Simulation summary

| formula | space group | case | theory | remark | result | experiment |
|---|---|---|---|---|---|---|
| tetragonal Rb2CrH5 | P4/mmm | neutral H vacancy (VH) (2-fold site), 32-atom cell | HSE06 hybrid DFT | not the ground state | calculated widest gap near the Fermi level 1.360 eV; calculated gap between filled and empty levels 1.360 eV; net spin moment of the cell 13 μB; largest spin moment on one atom 2.623 μB | - |
| monoclinic CsGaSe2 | C2/c | In dopant on a Ga site (InGa), 1 in 8 | HSE06 hybrid DFT | - | calculated widest gap near the Fermi level 3.365 eV; calculated gap between filled and empty levels 3.365 eV | - |
| triclinic H8CdCuO4Cl4 | P-1 | neutral H vacancy (VH) (site 3 of 4), 36-atom cell | HSE06 hybrid DFT | doubtful | calculated widest gap near the Fermi level 1.789 eV | - |
| rhombohedral CaMgSc4O8 | R3m | Ag dopant on a Ca site (AgCa), 1 in 4 | HSE06+SOC | - | calculated widest gap near the Fermi level 2.630 eV; calculated gap between filled and empty levels 1.905 eV; net spin moment of the cell 0.993 μB; largest spin moment on one atom 0.455 μB; largest orbital moment on one atom, in size 0.073 μB | - |
| alpha-PbO2-type tin dioxide | - | H dopant on an O site (HO), 1 in 16 | HSE06 hybrid DFT | - | calculated widest gap near the Fermi level 3.418 eV; calculated gap between filled and empty levels 0.000 eV | SnO2 (Pbcn): band gap = 3.74 eV (film, optical transmission) |
| rhombohedral Ca4MgSe5 | R-3m | neutral O interstitial (O_i), 30-atom cell | DD-r2SCANH | - | calculated widest gap near the Fermi level 3.532 eV; calculated gap between filled and empty levels 3.532 eV | - |
| rhombohedral SrLa2RuO6 | R-3 | - | N12-SX | - | calculated widest gap near the Fermi level 1.975 eV; calculated gap between filled and empty levels 1.975 eV; largest spin moment on one atom 1.587 μB | - |
| triclinic SrHgAs2O7 | P-1 | - | r2SCAN0+SOC | - | calculated widest gap near the Fermi level 4.224 eV; calculated gap between filled and empty levels 4.224 eV | - |
| chalcopyrite AgGaS2 | I-42d | V substituting for Ag, 1 in 8 | HSE06 hybrid DFT | - | calculated widest gap near the Fermi level 1.084 eV; calculated gap between filled and empty levels 0.262 eV; net spin moment of the cell 3.999 μB; largest spin moment on one atom 2.982 μB | undoped AgGaS2 (I-42d): band gap = 2.64 eV (300 K, direct, absorption) |
| trigonal MgPb2S2Se | P3m1 | neutral S vacancy (VS) (next to 3 Mg and 3 Pb), 24-atom cell | HSE06 hybrid DFT | - | calculated widest gap near the Fermi level 0.613 eV; calculated gap between filled and empty levels 0.613 eV | - |
| M'-YTaO4 | P2/c | Se substituting for O (4-fold site), 6.25% Se | DD-r2SCANH | - | calculated widest gap near the Fermi level 5.368 eV; calculated gap between filled and empty levels 5.368 eV | YTaO4 (P2/c): optical gap = 5.1 eV (at an unstated temperature, from absorption and luminescence, on a powder) |
| trigonal Mg3Pb3P2TeO14 | P321 | Si dopant on a P site (SiP), 1 in 4 | ωB97X | doubtful: a hybrid seldom loses a moment, so this one has probably kept a false state from its start | calculated widest gap near the Fermi level 7.171 eV; calculated gap between filled and empty levels 0.000 eV; net spin moment of the cell 0.000 μB; largest spin moment on one atom 0.000 μB | undoped Mg3Pb3P2TeO14 (trigonal, P321): band gap = 4.96 eV |